crystal, space group, case, method, remark, result, experiment
L12 Pt3Sn, Pm-3m, -, LDA, -, E_form -0.39 eV atom⁻¹, "formation enthalpy -200 kJ/mol, or -0.52 eV per atom (give or take 0.022, at 298 K, by direct calorimetry)"
tetragonal ZrKCs2OH5, #107, "+1% uniaxial strain along [100], other dimensions held", r2SCAN, -, "lowest Γ-point phonon frequency excluding acoustic modes (imaginary reported as negative) 54.08 1/cm; orientationally averaged electronic relative permittivity εr,∞ 2.979; isotropically averaged refractive index n(λ → ∞) 1.726", -
tetragonal Ag2Sc2Sr3O5Se2, #139, -, r²SCAN+D3(BJ), -, "orientationally averaged electronic relative permittivity εr,∞ 5.296; isotropically averaged refractive index n(λ → ∞) 2.301", -
monoclinic LuYH4S4Cl2, #6, -, r2SCAN, -, average electron effective mass 0.76 m_0, -
L12 Pd3V, -, -, PBEsol, -, electronic density of states near the Fermi level (within about 0.4 eV) 1.005 states/eV per atom; spin polarisation in the vicinity of the Fermi level 75.98 %; highest spin magnetic moment among all atomic sites 1.321 Bohr magnetons, -
orthorhombic Sn2MgP2, #36, -, r2SCAN, doubtful, average electron effective mass 0.26 m_0, -
monoclinic BiHg2Ba4AsSb2, #6, -, r2SCAN, -, lowest Γ-point phonon frequency excluding acoustic modes (imaginary reported as negative) 39.75 1/cm, -
tetragonal InAg2Pt, #119, -, r2SCAN, -, E_form -0.22 eV atom⁻¹, -
tetragonal Al4GaP5, #82, +1% biaxial strain in the (110) plane, r²SCAN+D3(BJ), -, "orientationally averaged electronic relative permittivity εr,∞ 7.730; isotropically averaged refractive index n(λ → ∞) 2.780", -
tetragonal ZnLiCsSe2, #119, -, r2SCAN, -, E_form -1.29 eV atom⁻¹, -
trigonal SnHf2S6, #164, -, rVV10, without LO-TO splitting, ω_max(Γ) 339 1/cm, -
orthorhombic V3NbC4, #25, -, HSE06, -, calculated band gap 0.00 eV, -
monoclinic SnHgPb2Se4, #10, -, PBEsol, -, electronic density of states near the Fermi level (within about 0.2 eV) 0.163 states/eV per atom; isotropic shear modulus μ (Hill approximation) 18.52 GPa; Young's modulus (Voigt–Reuss–Hill average) 50.10 GPa; ν (Hill average) 0.353; isotropic aggregate VP 3.140 km s⁻¹; aggregate shear-wave velocity VS 1.498 km s⁻¹, -
hexagonal Li2Ti, #191, -, HSE06, -, atomic volume 16.8 Å3/atom, -
A15 Ta3Au, Pm-3n, -, LDA (VWN), -, electronic density of states near the Fermi level (within about 0.2 eV) 1.491 states/eV per atom, -
Ag2ZnSiO4, Pc, +1.5% biaxial strain in the (001) plane, PET-MAD-S 1.6 (machine-learned potential), -, lowest Γ-point phonon frequency excluding acoustic modes (imaginary reported as negative) 42.50 1/cm, -
trigonal K2NaI3, #164, -, r2SCAN, without LO-TO splitting, ω_max(Γ) 149 1/cm, -
chalcopyrite zinc germanium arsenide, #122, -, LDA, without LO-TO splitting, ω_max(Γ) 277 1/cm, highest zone-centre phonon 276 cm⁻¹ (room-temperature micro-Raman)
hexagonal GaN (gallium nitride), #194, -, TASK, -, calculated band gap 2.60 eV, GaN (adamantine): band gap 3.4 eV (300 K)
Bi2SiO5, Cmc21, "-1.5% biaxial strain in the (100) plane, other dimensions held", HSE06, -, calculated lowest direct bandgap 4.168 eV, -
L21 InPd2Gd, -, -1% biaxial strain in the (001) plane, HSE06, -, total magnetic moment per atom 1.82 μ_B/atom, -
tetragonal AlScLi2O4, #121, -, PBEsol, -, isotropic shear modulus μ (Hill approximation) 40.42 GPa; Young's modulus (Voigt–Reuss–Hill average) 105.5 GPa; elastic stiffness constant C11 164.2 GPa; elastic stiffness constant C12 101.2 GPa; elastic stiffness constant C13 80.56 GPa, -
monoclinic Mo2SSe2Te, #6, -, r2SCAN, -, hole conductivity effective mass (directional harmonic mean) 1.079 m_0, -
CaPt3Cu2, P6/mmm, on the lattice of BaPt3Cu2, LAK, -, calculated band gap 0.00 eV, -